GW (G₀W₀@r²SCAN) run on wolframite-type ScTaO4 (P2/c), start: r²SCAN finished: calculated band gap = 6.37 eV
r²SCAN+rVV10 run on triclinic ordered TiGe0.25Si1.75 (P-1, No. 2) finished: calculated band gap = 0.00 eV
G0W0 with spin-orbit coupling run on perovskite LaScO3 finished: calculated band gap = 6.97 eV [measured: band gap 6.0 eV (onset of optical conductivity)]
r²SCANh run on triclinic nickel indium molybdenum oxide (NiIn18Mo2O36) (P1, No. 1) finished: calculated band gap = 1.72 eV